| formula | symmetry | observed | method | remark | top optical phonon [cm⁻¹] |
|---|---|---|---|---|---|
| Mg3AlGaO6 | R3m | - | DFT (r2SCAN) | without LO-TO splitting | 723 |
| calcium tungsten oxide (CaWO4) | I4_1/a, no. 88 | highest zone-centre phonon = 911 cm⁻¹ (room-temperature Raman scattering) | HISS | without LO-TO splitting | 979 |